[PBE+U] Mn2FeTaO6 (space group R3): formation energy per atom = -2.42 eV atom⁻¹
[DFT-PBEsol] magnesium cadmium zinc oxide (Mg2CdZnO4) (space group P3m1, #156), +1% biaxial strain in the (11-20) plane: volume per atom = 13.0 Å³ per atom
[DFT-PBEsol] cubic BaTiO3, -2% biaxial strain in the (111) plane: volume per atom = 12.2 Å³ per atom [expt.: unstrained BaTiO3 (Pm-3m): volume = 13.61 Å³/atom (diffraction)]
[PET-OMat-S (machine-learned potential)] Y3Sc2InN6 (space group Cm): polycrystalline shear modulus in the Voigt-Reuss-Hill approximation = 105.5 GPa, VRH-averaged elastic modulus E = 261.2 GPa